First-principles data

Hg<sub>3</sub>As<sub>2</sub>BrCl (space group P1, No. 1) by DFT (LDA) => volume 27.3 Å³ per atom
InAg<sub>2</sub> (space group Pmmn, No. 59) by DFT (LDA) => density of states within about 0.2 eV of the Fermi level 0.247 states/eV per atom
Mg<sub>2</sub>BaO<sub>3</sub> (space group Immm, No. 71), under biaxial strain of -0.75% in the (010) plane by DFT (LDA) => computed smallest direct gap 3.282 eV
Rh<sub>2</sub>TiW<sub>3</sub> (space group Fmm2, No. 42) by PET-MAD-S 1.6 (machine-learned potential) => shear modulus (Hill average) 63.93 GPa, Young's modulus (Hill average) 176.8 GPa, Poisson's ratio (Hill average) 0.383, longitudinal speed of sound in a polycrystal 4.880 km/s, transverse speed of sound in a polycrystal 2.129 km/s, elastic Debye temperature 285.2 K
Ga<sub>3</sub>PAsSb (space group Imm2, No. 44) by DFT (r2SCAN) => formation energy -0.35 eV per atom
Pt<sub>3</sub>Ir<sub>6</sub>ZrHf<sub>2</sub> (space group C2/m, No. 12), under biaxial strain of +0.75% in the (001) plane by PET-OMat-S (machine-learned potential) => volume 16.0 Å³ per atom
ZnErAsO (space group R-3m, No. 166) by DFT (PBEsol) => formation energy -1.76 eV per atom
Ta<sub>2</sub>CSe<sub>2</sub> (space group C2/m, No. 12) by rVV10 => density of states within about 0.4 eV of the Fermi level 0.228 states/eV per atom, highest zone-centre vibration of the computed cell 593.4 cm⁻¹
VAs<sub>4</sub> (space group C2/c, No. 15) by DFT (PBEsol) => elastic Debye temperature 372.8 K
AgCu (space group I41/amd) by SevenNet-l3i5 (machine-learned potential) => formation energy 0.10 eV per atom
Nb<sub>2</sub>LuLaO<sub>8</sub> (space group Cm, No. 8), under biaxial strain of +1% in the (001) plane by r2SCAN+rVV10 => energy relative to the unstrained cell 2.089 meV/atom, mean in-plane stress, positive in tension 2.507 GPa
LuY<sub>2</sub>LaO<sub>6</sub> (space group P3m1, No. 156), (0001) in-plane biaxial strain of -1.5%, no out-of-plane cell relaxation by vdW-DF2 (remark: doubtful: the cell isn't fully relaxed) => computed band gap 3.84 eV
CoNiS<sub>2</sub> (space group P-4m2, No. 115), under uniaxial strain of +1.5% in the [100] direction, other dimensions fixed by PBEsol+DMFT => largest lasting moment of a d shell in the paramagnet 0.511 μB, largest instantaneous moment of a d shell 1.621 μB, mass enhancement of the quasiparticles 1.539
2H-Ag, [11-20]–[0001] shear strain: +0.75% by hybrid DFT (HSE06) => density of states within about 0.2 eV of the Fermi level 0.252 states/eV per atom, mean Fermi velocity 14.53 10⁵ m/s, energy relative to the unstrained cell 0.002 meV/atom, shear stress 0.095 GPa
TaPd (space group P4/nmm), +1.6% uniaxial strain along [100] by SCAN => volume 16.2 Å³ per atom
ZnAuZr<sub>2</sub> (space group Cmmm, No. 65) by PET-OMat-S (machine-learned potential) => formation energy -0.39 eV per atom
K<sub>2</sub>RbI<sub>3</sub> (space group P-3m1, No. 164) by vdW-DF2 => volume 48.1 Å³ per atom
chalcostibite CuSbS<sub>2</sub> by DFT (PBEsol) => lowest optical phonon at the zone centre (negative if imaginary) 30.76 cm⁻¹, mean lattice thermal conductivity at 300 K 3.193 W/(m K), mean lattice thermal conductivity at 300 K with a single isotope of each element 3.204 W/(m K) [experiment: thermal conductivity = 1.5 W/(m K) (300 K)]
Nb<sub>5</sub>TaN<sub>6</sub> (space group P-62m, No. 189) by DFT (r2SCAN) => density of states within about 0.4 eV of the Fermi level 0.190 states/eV per atom, highest zone-centre vibration of the computed cell 666.4 cm⁻¹, energy of mixing from NbN and TaN in the P63/mmc structure -2.979 meV/atom
defect chalcopyrite In<sub>2</sub>CdTe<sub>4</sub>, under 4 GPa by GLLB-SC => computed band gap 1.62 eV [experiment: In2CdTe4 (I-4) at ambient pressure: band gap = 1.27 eV (optical absorption)]
Mo<sub>2</sub>ZrSiC<sub>4</sub> (space group P3m1, No. 156), under biaxial strain of -1% in the (10-10) plane by DFT (PBEsol) (remark: without LO-TO splitting) => highest zone-center phonon frequency 768 cm⁻¹
ordered PtI<sub>1.25</sub>Br<sub>0.75</sub> (space group P1, No. 1) by DFT (r2SCAN) => mean electron effective mass 0.84 electron masses
WTa<sub>3</sub>N<sub>4</sub> (space group P-6m2, No. 187) by PET-OMat-S (machine-learned potential) => volume 10.8 Å³ per atom
InLiRbCsH<sub>6</sub> (space group P3m1, No. 156), under biaxial strain of +0.8% in the (0001) plane by DFT (PBEsol) => volume 16.6 Å³ per atom